Computed values

When VB2F8 (space group #12) is calculated with HISS, the calculated largest energy gap near the Fermi level is 6.775 eV, the calculated occupied-unoccupied gap is 6.775 eV and the largest on-site spin moment is 2.478 μ_B.

We ran HSE06 hybrid DFT on Nb substituting for Zr in cubic BaZrO3 (space group Pm-3m) (1 in 8) and found that its calculated largest energy gap near the Fermi level is 3.999 eV and its calculated occupied-unoccupied gap is 0.000 eV. In experiments on undoped BaZrO3 (Pm-3m), the band gap is 5.02 eV (powder, diffuse reflectance).

When Hg substituting for Tl (Hg_Tl) (6-fold site) in Nb2Tl5S4Cl9 (space group #71) (1 in every 10 substituted) is calculated with DFT-LDA, the calculated largest energy gap near the Fermi level is 1.436 eV and the calculated occupied-unoccupied gap is 0.000 eV.

We ran HSE06 hybrid DFT on B substituting for C (B_C) in BaCF (space group #12) (1 in every 8 substituted) and found that its calculated largest energy gap near the Fermi level is 2.386 eV, its calculated occupied-unoccupied gap is 2.386 eV, its cell spin magnetic moment is 1 μ_B and its largest on-site spin moment is 0.183 μ_B.

When Sb substituting for Se (Sb_Se) (site 2 of 2) in Sn4PtS8Se2 (space group #8) (1 in every 4 substituted) is calculated with HSE06+D3(BJ), the calculated largest energy gap near the Fermi level is 0.533 eV and the calculated occupied-unoccupied gap is 0.000 eV.

When a neutral Cd-on-Mg antisite in MgCd2SnO4 (space group Amm2) (32-atom cell) is calculated with rVV10 (remark: doubtful: a label or description may not fit the structure that was computed), the calculated largest energy gap near the Fermi level is 0.841 eV.

We ran HSE06 hybrid DFT on VTaO4 (space group #13) (remark: doubtful) and found that its calculated largest energy gap near the Fermi level is 2.545 eV.

When a neutral missing Se atom (v_Se) (site 8 of 8) in a sheet of Hf4ZrSe8Te2 (30-atom host supercell) is calculated with HSE06 hybrid DFT, the calculated largest energy gap near the Fermi level is 0.533 eV and the calculated occupied-unoccupied gap is 0.000 eV.